DFT results

At the DFT-r2SCAN level, L12 VPt3 shows a cell length a of 3.899 Å, a density ρ of 17.83 g/cm^3, a mean NN distance of 2.757 Å and a mean interatomic distance between platinum and its 12 nearest neighbouring atoms of 2.757 Å. Experiment gives it a = 3.87 Å (diffraction).
At the DFT-HSE06 level, SrCuPb [P63/mmc] (remark: doubtful: it relaxed to a cell whose proportions differ from the given one's by over 8%) shows a ΔHf of -0.32 eV/atom.
At the DFT-r2SCAN level, BaHfBi2 [R-3m] shows an electronic density of states near the Fermi level (within about 0.2 eV) of 0.182 states/eV per atom and an average vF of 5.534 10⁵ m/s.
At the PET-MAD-S 1.6 (machine-learned potential) level, Pb2Se3S [Fmm2] shows a ΔHf of -0.40 eV/atom.
At the DFT-PBEsol level, ZrAuZn [P63/mmc] shows a (ρλ)_avg over directions of 11.27 10⁻¹⁶ Ω m², a resistivity–mean free path product in the basal plane of 25.00 10⁻¹⁶ Ω m², a ρλ along the c-axis of 5.374 10⁻¹⁶ Ω m², a Poisson's ratio from the Hill-averaged bulk and shear moduli of 0.322, a longitudinal acoustic velocity (polycrystalline average) of 4.303 km s⁻¹ and a polycrystalline shear wave velocity of 2.203 km s⁻¹.
At the HSE03 level, WMoS3Te [P3m1] shows a calculated energy gap of 0.34 eV.
At the DFT-r2SCAN level, LuMoO4Cl [P-1] (-1% biaxial strain in the (001) plane) (remark: without LO-TO splitting) shows an ω_max(Γ) of 977 1/cm.
According to HSE06+D3(BJ), Cu2SiO3 [Cmc21] (biaxially strained by +1.6% in the (100) plane, cell otherwise fixed) (remark: without LO-TO splitting) has an ω_max(Γ) of 1115 1/cm.
At the HISS level, TaNi6Sn [P4/mmm] (under biaxial strain of +2% in the (110) plane) shows a softest optical mode frequency at q = 0 (negative if unstable) of 109.5 1/cm.
At the DFT-PBEsol level, SrPt3Ag2 [P6/mmm] shows an ab-plane electron-phonon resistivity at 300 K of 16.34 μΩ-cm, a phonon contribution to the c-axis resistivity at 300 K of 13.85 μΩ-cm, an electron-phonon coupling constant λ of 0.266 and an electronic MFP λe (T = 300 K) of 13.47 nm.
According to DFT-PBEsol, Pb5SnTe6 [P-3m1] (remark: doubtful) has a mh* (harmonic average over directions) of 0.092 m_e.
According to DFT-r2SCAN, PdCuAl2 [P4/mmm] has a calculated energy gap of 0.00 eV.
According to DFT-PBEsol, KTlInTaSe4 [I222] has a softest optical mode frequency at q = 0 (negative if unstable) of 22.83 1/cm, a relative permittivity εr (electronic contribution, averaged over directions) of 7.569 and a long-wavelength index of refraction (isotropic average) of 2.751.
At the GW (G0W0 from HSE06) level, In3Ga2P2Sb3 [C2] shows a calculated energy gap of 0.96 eV.
At the DFT-HSE06 level, L21 Co2FeAl (uniaxial strain ∥ [111]: -1.5%) shows a volume of 11.4 Å3/atom.
At the DFT-PBEsol level, BeOsSi [I4mm] (remark: without LO-TO splitting) shows an ω_max(Γ) of 581 1/cm.